First-principles data

According to DFT-LDA, tetragonal MnCoFe₃Ni₃ in P-4m2 (at the lattice parameters of MnCoPt₃Ni₃) (remark: doubtful) has a mean distance to the nearest neighbour of 2.545 Å and a mean distance from the Fe site to its 12 nearest neighbours of 2.568 Å.
At the MACE-MPA-0 (machine-learned potential) level, Sn2SiC in Cm shows a formation energy of 0.33 eV per atom.
According to B3LYP, monoclinic YScGa₄N₆ in Cm has a calculated band gap of 4.34 eV.
At the GGA-PBEsol level, monoclinic YSc₂In₃N₆ in C2/m (remark: doubtful: the gap is so narrow that the bands may be inverted) shows an electron effective mass of 0.08 electron masses.
According to PET-OMat-S (machine-learned potential), trigonal ordered AlAs₀.₅Sb₀.₅ in P3m1 has a lowest optical phonon at the zone centre (negative if imaginary) of 35.22 cm⁻¹.
At the HSE level, orthorhombic Ba₂ScTaO₆ in Pmm2 shows a calculated smallest direct gap of 2.635 eV. In experiments on Ba2ScTaO6 (Fm-3m), the band gap is 4.66 eV (powder, diffuse reflectance).
At the optB88-vdW level, tetragonal MgHf₁₁Si₈ in P4/m shows a density of states within about 0.4 eV of the Fermi level of 0.557 states/eV per atom.
According to r²SCAN, an isolated sheet of ordered AlSe₀.₅S₀.₅ (at the lattice parameters of Ga₂SeS) has a calculated smallest direct gap of 3.007 eV.
At the GGA-PBE level, rhombohedral Al₂AsBi in R3m shows a volume of 28.1 Å³ per atom.
According to DFT-LDA, SnGe15 in P3m1 has a formation energy of 0.03 eV per atom.
According to PBE+rVV10L, trigonal HfRu₂N₃ in P-3m1 has a density of states within about 0.2 eV of the Fermi level of 0.640 states/eV per atom.
According to GGA-PBEsol, monoclinic ordered Sn₁.₅GeSi₀.₅N₄ in Pm (remark: doubtful) has a hole mass (harmonic mean over directions) of 1.957 m_e.
According to GGA-PBE, an isolated sheet of AuHO₂ (+1.5% uniaxial strain along the shortest lattice vector, other dimensions fixed) (remark: doubtful) has an electron affinity of 5.08 eV.
According to HSE06@PBE, trigonal GeBi₄Te₇ in P-3m1 (under biaxial strain of +1% in the (0001) plane, other dimensions fixed) has a calculated band gap of 0.64 eV. In experiments on unstrained GeBi4Te7 (P-3m1), the band gap is 0.21 eV (powder, temperature dependence of resistivity in the intrinsic region).
According to GGA-PBE, ScGa2AlN4 in Pm (+2% uniaxial strain along [010]) has a calculated band gap of 2.56 eV.
At the PBE+D3(BJ) level, trigonal SnPt₂S₆ in P-3m1 (remark: doubtful: the gap is so narrow that the bands may be inverted) shows an electron effective mass of 0.59 electron masses.